DFT results

In the lab, ZrOS (P213) shows a volume of 15.40 Å³/atom (diffraction). When tetragonal zirconium oxysulfide (space group P4/nmm) is calculated with r2SCAN meta-GGA, the volume per atom is 13.8 A^3/atom.
We ran MS2 on SrFeCO2 (space group P4/mmm) (spins ferromagnetic) and found that its net spin moment is 0.17 μB per atom.